cristobalite-like BPO4, biaxially strained by -3% in the (001) plane by GGA-PBE → theoretical minimum direct band gap 7.604 eV
HfZrGe2N4 (Pmm2, no. 25) by GGA-PBE (remark: doubtful: it includes the strain energy of another functional's geometry) → ΔEf -0.44 eV per atom
Fe4Co3Ni (Pmm2, no. 25) by GGA-PBEsol → distance from Ni to its farthest first-shell neighbor 2.548 angstrom
Bi3SbTe6 (R3m), -1% biaxial strain in the (0001) plane by r2SCAN+D3(BJ) → V/N 34.1 Å³ per atom
Nb2Ru4CuAl3 (Amm2), -0.8% biaxial strain in the (010) plane by r²SCAN → D(E) averaged from about 0.2 eV below to about 0.2 eV above EF 0.498 states/eV per atom, E_strained − E_unstrained 2.097 meV/atom, mean biaxial stress (tension positive) -2.881 GPa
GeBi2Te4 (R3m, no. 160), biaxially strained by +1.5% in the (0001) plane by rVV10 → a-axis lattice constant 4.489 angstrom, lattice parameter c 41.62 angstrom, D_calc 6.864 g/cm³, average nearest-neighbour interatomic distance 3.091 angstrom, smallest first-neighbour distance of germanium 2.929 angstrom, distance from Ge to its farthest first-shell neighbor 2.929 angstrom; vs observed: unstrained GeBi2Te4 (trigonal, R-3m): density = 7.512 g/cm³ (X-ray density)
elpasolite K2NaCrF6 by BLYP → max. atomic spin moment ms 2.741 Bohr magnetons
NiSi (Pmmn, no. 59), -1.2% uniaxial strain parallel to [010] by GGA-PBEsol → V/N 11.3 Å³ per atom; vs observed: unstrained NiSi (Pnma): volume = 12.15 Å³/atom (diffraction)
W3MoGe3Si5 (Cm), -0.8% uniaxial strain along [001] by SCAN → theoretical energy band gap 0.00 eV
trigonal K3NaSe2O8, -3% uniaxial strain parallel to [1-100] by r²SCAN → static εr 8.0
ScNi3 (Pm-3m, no. 221) by LDA → D(E) averaged from about 0.2 eV below to about 0.2 eV above EF 1.173 states/eV per atom, ⟨vF⟩ 2.024 10⁵ m/s, max. atomic spin moment ms 0.000 Bohr magnetons
ZnHgTe2 (R3m), -2% biaxial strain in the (0001) plane by Stillinger-Weber (force field) (remark: without LO-TO splitting) → ω_max(Γ) 270 1/cm
In2AlBi3 (P3m1, no. 156) by GGA-PBEsol → D(E) averaged from about 0.2 eV below to about 0.2 eV above EF 0.069 states/eV per atom, G_VRH 15.97 GPa, polycrystalline Young's modulus (Hill) 42.00 GPa, elastic tensor component C11 61.76 GPa, elastic tensor component C12 28.08 GPa, elastic tensor component C13 23.60 GPa
Sb2SeTe2, two-dimensional crystal by optB88-vdW → theoretical minimum direct band gap 1.013 eV
Sr2ZrNbO6 (P4/mmm, no. 123), at 2 GPa by GGA-PBE → a-axis lattice constant 4.099 angstrom, lattice parameter c 8.216 angstrom, D_calc 5.478 g/cm³, average nearest-neighbour interatomic distance 2.207 angstrom, smallest first-neighbour distance of strontium 2.891 angstrom, distance from Sr to its farthest first-shell neighbor 2.912 angstrom
MgCd2Se3 (P63mc, no. 186) by HSE06@PBE → theoretical minimum direct band gap 1.790 eV
Co3Pd (Imm2, no. 44), magnetic ordering: ferromagnetic by TPSS → D(E) averaged from about 0.4 eV below to about 0.4 eV above EF 0.930 states/eV per atom, near-EF spin polarization -69.23 %, max. atomic spin moment ms 1.757 Bohr magnetons
cubic perovskite LiSrH3 by LDA → Poisson's ratio νH in the Hill approximation 0.104, polycrystalline longitudinal sound velocity 6.215 km s⁻¹, isotropic aggregate VS 4.130 km s⁻¹, elastic Debye temperature θD 621.8 K
Ti4SSe5Te2 (Pm, no. 6) by LDA → theoretical energy band gap 0.00 eV
orthorhombic MgSiN2 (Pna21) by GGA-PBEsol → theoretical minimum direct band gap 4.464 eV; vs observed: MgSiN2 (Pna21): smallest direct gap = 6.35 eV (film, optical transmittance)
ZrVN2 (R-3m, no. 166) by PET-OMat-S (machine-learned potential) → lowest Γ-point phonon frequency excluding acoustic modes (imaginary reported as negative) 155.9 1/cm
PbWO5 (Pmn21, no. 31), at 6 GPa by MACE-MPA-0 (machine-learned potential) → V/N 15.1 Å³ per atom
Ba3VMn2O9 (R-3m, no. 166) by PBE+U → ΔEf -2.62 eV per atom
PtS2, two-dimensional crystal by GGA-PBE → ionization energy 6.34 eV